DFT results

According to AM05, PdInSn (P63mc) has a volume per atom of 21.8 Å^3/atom.
At the optB88-vdW level, ordered Cs$_{0.5}$Rb$_{0.5}$Se (Pmc2$_1$) shows a formation energy from the elements of -1.19 eV/atom.
At the r2SCAN level, V$_2$Mn$_3$ (Fmmm) shows a volume per atom of 11.4 Å^3/atom.
According to HSEsol, BiSF (P6$_3$mc) has a theoretical band gap of 2.27 eV.
According to TM, epsilon-Ag$_3$Sn (Pmmn) (+1.5% [010] uniaxial strain) has a volume per atom of 18.2 Å^3/atom. As measured, unstrained Ag3Sn (Pmmn) has a volume of 18.49 Å³/atom (diffraction).
According to SOGGA, diniobium nitride (R$\bar{3}$m) has a theoretical band gap of 0.00 eV. Experiment gives Nb2N (hexagonal, P63/mmc) a band gap of 0 eV (a metal, no gap).
According to HSE06+BSE, 3C-aluminum nitride ([001], [110] shear strain component = +1.2%) has a n$_{BSE}$(589 nm) of 2.274. Experiment gives unstrained AlN (phase not stated) a refractive index of 2.2 (visible light).
According to HSE06, BaSr$_2$Ga$_3$Sn$_3$H$_3$ (R3) has a theoretical minimum vertical band gap of 1.065 eV.